DFT results

* Co₂Cu (P-3m1, No. 164), +3% biaxial strain in the (0001) plane: DFT-PBE electronic DOS in a window of about ±0.2 eV centered on the Fermi energy 0.713 states/eV per atom, ⟨v_F⟩ 3.806 10⁵ m/s, spin polarisation near the Fermi level -54.05 %, largest on-site spin moment 1.654 μ_B
* C (R-3): non-SCC DFTB (tight binding) calculated E_g (direct) 6.827 eV [experiment: C (diamond): smallest direct gap = 7.3 eV (E0' transition)]
* TaCoAgZn (P4mm, No. 99), at 8 GPa: PET-OMat-S (machine-learned potential) V/N 14 A^3/atom
* Sn2Ge3SiN8 (C2/m), +0.8% uniaxial strain along [100]: DFT-PBEsol maximum distance from Si to its first-shell neighbors 1.980 Å, average lateral strain -0.166 %
* CoV₂O₅ (Cc, No. 9): PBE+U lattice parameter a 10.08 Å, lattice constant b 5.137 Å, c lattice constant 7.067 Å, β angle of the conventional unit cell 111.8 degrees
* Zn₆Se₅Te (P3m1, No. 156): DFT-PBE enthalpy of formation -0.6 eV/atom
* WTi₂VO₈ (C222, No. 21), +3.6% uniaxial strain along [010]: DFT-PBEsol maximum distance from V to its first-shell neighbors 1.999 Å, average lateral strain -0.807 %
* lithium arsenide (Li₃As) (Fm-3m, No. 225): PW91 V/N 15 A^3/atom [experiment: Li3As (P63/mmc): volume = 16.27 Å³/atom (diffraction)]
* VNbO₄ (P2₁/c, No. 14), spins alternating (001) planes: DFT-PBE V/N 11 A^3/atom
* EuNd₄Co₁₀As₁₀ (I4/mmm, No. 139): PBE+U lattice parameter a 4.047 Å, c lattice constant 51.68 Å
* tantalum nitride (TaN) (P6₃/mmc, No. 194), on the lattice of MoN: DFT-PBEsol single-crystal elastic constant C33 1057 GPa, single-crystal elastic constant C44 353.0 GPa
* perovskite barium zirconium sulfide (Pnma, No. 62), +1% biaxial strain in the (100) plane: DFT-r2SCAN V/N 25 A^3/atom
* TaNbC₂ (P-6, No. 174): PET-OMAD-S (machine-learned potential) (remark: without LO-TO splitting) ω_max(Γ) 747 cm^-1
* GaBN₂ (R3m, No. 160), at 10 GPa: HSE06@PBE calculated E_g (direct) 5.024 eV
* NbW₃S₇Se (P3m1, No. 156): GFN1-xTB (tight binding) lowest Γ-point phonon frequency excluding acoustic modes (imaginary reported as negative) 13.71 cm^-1
* nickel monosilicide (NiSi) (Pmmn, No. 59), -2.25% uniaxial strain along [100]: PET-OMat-S (machine-learned potential) lowest Γ-point phonon frequency excluding acoustic modes (imaginary reported as negative) 169.1 cm^-1
* Ga₂SeS (P-6m2, No. 187): r2SCAN+D3(BJ) calculated band gap 1.5 eV
* anatase hafnium oxide (I4₁/amd, No. 141): DFT (LDA) (remark: doubtful: it includes the strain energy of another functional's geometry) enthalpy of formation -3.8 eV/atom [experiment: HfO2 (monoclinic, P21/c): formation enthalpy = -1117.6 kJ/mol (298 K, combustion calorimetry)]
* Al₃In₂P₃Sb₂ (Cm, No. 8): DFT-PBE conduction-band effective mass 0.09 m₀
* HfZrTi₂Si₄ (Pm, No. 6), +1.2% biaxial strain in the (001) plane: DFT-PBEsol lattice parameter a 5.180 Å, lattice constant b 3.734 Å, c lattice constant 6.641 Å, density 6.178 g/cc, average nearest-neighbor distance 2.543 Å, minimum distance from Hf to its nearest neighbors 2.668 Å
* SbGa2Al3N6 (Cm): DFT-PBEsol (remark: doubtful: the cells may differ in a second way, such as a distortion that only some of them made, so their differences needn't come from the stated change) V/N 12 A^3/atom
* WSeTe, sheet, +2.4% biaxial strain in its plane: DFT-PBEsol IP 4.9 eV
* Cs₂RbAsBr₆ (Fm-3m, No. 225), +1.5% biaxial strain in the (001) plane, other dimensions held: DFT-r2SCAN harmonic mean of the directional hole effective masses 1.270 m₀, strain-induced change in total energy 1.988 meV atom⁻¹, average in-plane stress (σ_xx + σ_yy)/2 (tensile > 0) 0.566 GPa
* WO3 (P4/nmm): GW (G₀W₀@PBE) calculated band gap 1.1 eV [experiment: WO3 (monoclinic, P21/c): band gap = 2.79 eV (powder, sheet-like crystals with predominant {002} facets)]
* Ba₂ZrSnO₆ (P4/mmm, No. 123), +1% biaxial strain in the (001) plane: rigid-ion Morse (force field) V/N 15 A^3/atom
* GaSc3O6 (R-3), at 12 GPa: DFT-PBE calculated E_g (direct) 4.477 eV
* Nb₂CN (Pmm2, No. 25): DFT-r2SCAN electronic DOS in a window of about ±0.4 eV centered on the Fermi energy 0.408 states/eV per atom
* Co₄Pt₃Pd (Pmmm, No. 47), at 16 GPa: PET-OMat-S (machine-learned potential) V/N 12 A^3/atom
* GeSb₂Se₂Te₂, two-dimensional crystal: HSE06@PBE calculated band gap 0.9 eV
* TaNbO₄ (P2₁/c, No. 14), +1.2% biaxial strain in the (100) plane: SevenNet-l3i5 (machine-learned potential) V/N 12 A^3/atom
* SnSi₂Ge₃ (I-4m2, No. 119), +1% biaxial strain in the (001) plane: DFT (LDA) V/N 23 A^3/atom
* Al₄SbAs₃ (P-43m, No. 215): DFT-r2SCAN lowest Γ-point phonon frequency excluding acoustic modes (imaginary reported as negative) 91.06 cm^-1